ordered Hf0.5Zr0.5BiBr, nanosheet, strained +1.5% along both in-plane axes; DFT-PBE; calculated band gap 0.00 eV
PbFe4O7 in C2/c; PBE+U; largest spin moment on one atom 4.170 μB
ordered In0.5Al0.5As0.5Sb0.5 in Pm; DFT-PBEsol; volume 28.6 Å³ per atom
Li2PdAl in F-43m; DFT (LDA); volume 13.3 Å³ per atom [expt.: volume 13.72 Å³/atom (diffraction)]
Zn in R-3m; PBEsol+D3(BJ); volume 13.4 Å³ per atom [expt.: Zn (P63/mmc): volume 15.21 Å³/atom (diffraction)]
HfB in Fm-3m, on the lattice of HfC; DFT-r2SCAN (remark: without LO-TO splitting); top optical phonon 543 cm⁻¹
ordered Cs1.5Rb0.5LiInI6 in R3m; PET-MAD-S 1.6 (machine-learned potential); volume 41.2 Å³ per atom
BaTi2HfO6 in R32; DFT-PBE; net moment 0.17 μB per atom
PtO2, nanosheet, strained +1.6% along both in-plane axes; PW91 (remark: without LO-TO splitting); top optical phonon 550 cm⁻¹
TaC in P63/mmc; DFT-PBE; volume 13.2 Å³ per atom [expt.: TaC (Fm-3m): volume 11.04 Å³/atom (diffraction)]
spinel CuCrTiS4 in Imma, biaxially strained by -0.5% in the (100) plane; DFT-PBEsol; volume 16.7 Å³ per atom
HfSnS4 in P-3m1; PBE+D3(BJ); bulk modulus 38 GPa
Mg2ZnO3 in C2/m, biaxially strained by -1.5% in the (001) plane; DFT-PBE; hole mass (harmonic mean over directions) 2.056 m_e; energy relative to the unstrained cell 5.053 meV/atom; mean in-plane stress, positive in tension -5.339 GPa
ordered Cd0.5Hg0.5S in P3m1, [0001] axis strained uniaxially by +1%; PET-MAD-S 1.6 (machine-learned potential); lowest optical phonon at the zone centre (negative if imaginary) 30.71 cm⁻¹
MgCdZn2Se4 in P3m1; DFT-PBEsol; density 4.906 g/cm³; mean distance to the nearest neighbour 2.486 Å; lattice constant a 4.103 Å; lattice constant c 27.09 Å; mean distance from the Se site to its 4 nearest neighbours 2.524 Å
MnFePBr, sheet; LDA (VWN); net moment 0.90 μB per atom